PET-MAD-S 1.6 (machine-learned potential) predicts that tetragonal BaNb5O8 [P4/m, #83] has a volume per atom of 13.0 A^3/atom.

r²SCAN gives rhombohedral Rh4BiP3S4 [R3, #146] a volume per atom of 16.4 A^3/atom.

r²SCAN gives orthorhombic Lu5BiSe4 [Immm, #71] a volume per atom of 23.6 A^3/atom.

MACE-MPA-0 (machine-learned potential) gives monoclinic TiAu6Sn [C2/m, #12] ((001) plane strained biaxially by +1.5%) (remark: doubtful: it relaxed to a cell whose proportions differ from the given one's by over 8%) a volume per atom of 18.7 A^3/atom.

r²SCAN predicts that InSbTe2 [C2/m] has a volume per atom of 37.8 A^3/atom.

PET-OMat-S+D3(BJ) (machine-learned potential) predicts that monoclinic Sb2SSeTe [C2/m, #12] has a volume per atom of 27.5 A^3/atom.

MACE-MPA-0 (machine-learned potential) gives orthorhombic Cd2SnGeBi4 [Ama2, #40] a volume per atom of 37.7 A^3/atom.

vdW-DF2 gives tetragonal MoAg4 [I4/m, #87] a volume per atom of 19.7 A^3/atom.

PBEsol predicts that trigonal La3Y2GaO9 [P3m1, #156] has a volume per atom of 14.1 A^3/atom.

r²SCAN predicts that orthorhombic Cu2MgCl4 [Aem2, #39] (at p = 2 GPa) has a volume per atom of 20.7 A^3/atom.

PET-OMAD-S (machine-learned potential) predicts that chalcopyrite CuAlTe2 ((001) plane strained biaxially by -3%) has a volume per atom of 26.3 A^3/atom.

r²SCAN gives Hf2Ru2SiGe3 [Amm2] a volume per atom of 16.0 A^3/atom.

r²SCAN predicts that monoclinic CaNaAuGeS4 [C2, #5] ((010) plane strained biaxially by -3%) has a volume per atom of 22.7 A^3/atom.

HISS predicts that tetragonal Ba6Bi3N2 [I4/mmm, #139] (uniaxial [110] strain of -2%) (remark: doubtful: it relaxed to a cell whose proportions differ from the given one's by over 8%) has a volume per atom of 37.0 A^3/atom.

HSE06 gives hexagonal SrNiO3 [P63/mmc] a volume per atom of 11.9 A^3/atom.

HSE06 gives Ca2ScAgS4 [P2/m] a volume per atom of 21.1 A^3/atom.

r²SCAN predicts that CaNi2As2 [P4/nmm] (-4.5% biaxial strain in the (001) plane) has a volume per atom of 15.5 A^3/atom.

r²SCAN+D3(BJ) gives trigonal MoCl6 [P-31m, #162] (at p = 0.5 GPa) a volume per atom of 23.8 A^3/atom.

r²SCAN gives tetragonal Ti5Pd [P4/mmm, #123] (uniaxial [001] strain of +1.6%) a volume per atom of 16.8 A^3/atom.

EAM (force field) gives cubic W3Pb [Pm-3n, #223] ((111) plane strained biaxially by +1%) a volume per atom of 19.1 A^3/atom.

r²SCAN gives tetragonal RhCo4Ga5 [P4/mmm, #123] (remark: doubtful) a volume per atom of 12.0 A^3/atom.

HSE06 gives double perovskite Sr2AlTaO6 [Fm-3m] a volume per atom of 11.8 A^3/atom.

r²SCAN gives cubic Ti3Sb [Pm-3n, #223] ((001) plane strained biaxially by -2.4%) a volume per atom of 17.1 A^3/atom. Experimentally, unstrained Ti3Sb (Pm-3n) has a volume of 17.76 Å³/atom (diffraction).

r²SCAN gives tetragonal Ag2Bi2ZrO4Se2 [I4/mmm, #139] ((001) plane strained biaxially by -1.5%) a volume per atom of 16.3 A^3/atom.

r²SCAN gives orthorhombic PtAgCuAl [Pmmm, #47] ((001) plane strained biaxially by -1.6%) a volume per atom of 14.2 A^3/atom.

PBEsol predicts that rhombohedral H6VO3F3 [R3m, #160] (at p = 6 GPa) has a volume per atom of 7.9 A^3/atom.

r²SCAN+D3(BJ) gives rhombohedral P8S9 [R-3m, #166] a volume per atom of 18.2 A^3/atom.

PBEsol predicts that W3Mo3Pt2 [P-4m2] has a volume per atom of 15.3 A^3/atom.

rev-vdW-DF2 predicts that 1T-PtS2 has a volume per atom of 18.1 A^3/atom. As measured, it has a volume of 18.26 Å³/atom (diffraction).

Stillinger-Weber (force field) gives trigonal CdZn2SeTe2 [P3m1, #156] (uniaxial [11-20] strain of +0.75%) a volume per atom of 28.1 A^3/atom.

r²SCAN gives NbWCo10 [P312] (at 1.5 GPa) a volume per atom of 11.5 A^3/atom.

optPBE-vdW predicts that cubic Cs2KMoBr6 [Fm-3m, #225] has a volume per atom of 37.6 A^3/atom.